Calculated properties

## TaTi3Se8 in P-3m1, +1.2% biaxial strain in the (0001) plane
PBE+D3(BJ) results
volume: 21.0 Å³/atom

## Zr3Cu in Pm-3m, ε_[111] = -1%, uniaxial
GGA-PBEsol results
volume: 19.2 Å³/atom

## CuPt-ordered In2PAs, biaxially strained by -1.5% in the (0001) plane
PW91 results
volume: 27.8 Å³/atom

## Ge2Sb2Te5 in Cm
GGA-PBE results
volume: 32.2 Å³/atom

## PdTe2 in P-3m1
rSCAN results
volume: 25.2 Å³/atom
measured: volume = 23.90 Å³/atom (113 K, diffraction)

## MnWO4 in P2/c, spins antiparallel between neighbouring (001) planes
GGA-PBEsol results
volume: 11.1 Å³/atom
measured: MnWO4 (P2/c): volume = 11.50 Å³/atom (diffraction)

## hexagonal NiSe, biaxially strained by +2% in the (0001) plane
GGA-PBE results
volume: 15.9 Å³/atom
measured: unstrained NiSe (P63/mmc): volume = 15.55 Å³/atom (diffraction)

## W3MoRu2 in Amm2
SCAN results
volume: 15.0 Å³/atom

## Mn2SeTe in Cm, biaxially strained by +1% in the (010) plane
PET-OMat-S (machine-learned potential) results
volume: 29.2 Å³/atom

## GaAl6P7 in R3m
GFN1-xTB (tight binding) results
volume: 21.6 Å³/atom

## Mn3NiSi2O8 in Imma
PBE+U results
volume: 10.8 Å³/atom

## Pt2Si3 in P63/mmc, biaxially strained by +0.8% in the (0001) plane
MACE-MPA-0 (machine-learned potential) results
volume: 16.2 Å³/atom

## MoPtSi in I4mm
PET-OMAD-S (machine-learned potential) results
volume: 14.1 Å³/atom

## InAlAsBi in Pmm2
GGA-PBE results
volume: 31.0 Å³/atom

## Ga2Al2GeO8 in Cm
SevenNet-l3i5 (machine-learned potential) results
volume: 10.8 Å³/atom

## Mn3Ga in Pm, -0.75% biaxial strain in the (001) plane
SevenNet-l3i5 (machine-learned potential) results
remark: doubtful
volume: 11.9 Å³/atom

## TaSi3Ge4 in P-4m2
PW91 results
volume: 23.1 Å³/atom

## Zr6Ni16SiAs6 in Fm-3m
GGA-PBE results
volume: 13.5 Å³/atom

## Co3SeSi2S in R3m
GGA-PBEsol results
volume: 12.8 Å³/atom

## Ti2N2O in Cmc21, +1.5% biaxial strain in the (010) plane
SevenNet-l3i5 (machine-learned potential) results
volume: 16.9 Å³/atom

## Ga2SeTe2 in R-3m
vdW-DF-cx results
volume: 25.6 Å³/atom

## CdHgMn2S4 in P3m1
optB88-vdW results
remark: not the ground state
volume: 24.2 Å³/atom

## Re2FeCu in Pmm2, -3.6% uniaxial strain along [001]
GGA-PBE results
volume: 13.2 Å³/atom

## Tl-2201 (Tl2Ba2CuO6) in I4/mmm, biaxially strained by +0.75% in the (100) plane
GGA-PBE results
volume: 16.7 Å³/atom
measured: unstrained Tl2Ba2CuO6 (Cmce): volume = 15.87 Å³/atom (diffraction)

## bcc Ta
GGA-PBEsol results
volume: 17.7 Å³/atom
measured: volume = 18.06 Å³/atom (diffraction)

## Li4MoCrO8 in Amm2
MACE-MPA-0 (machine-learned potential) results
volume: 11.9 Å³/atom

## RuPtNi2Si4 in Pm
r2SCAN meta-GGA results
volume: 13.2 Å³/atom

## Ag2CuAl in C2/c
GGA-PBEsol results
volume: 14.9 Å³/atom

## Ag3LiS2 in Ibam, +1.5% uniaxial strain along [100]
CHGNet 0.3.0 (machine-learned potential) results
remark: doubtful: it relaxed to a cell whose proportions differ from the given one's by over 8%
volume: 21.8 Å³/atom

## cassiterite (SnO2), biaxially strained by +1.5% in the (110) plane
rigid-ion Morse (force field) results
volume: 12.2 Å³/atom
measured: unstrained SnO2 (P42/mnm): volume = 11.91 Å³/atom (diffraction)

## Zr2Nb3C2N3 in R3m
GGA-PBEsol results
volume: 11.2 Å³/atom

## In2AlN2As in P3m1
PBE+D3 results
volume: 17.5 Å³/atom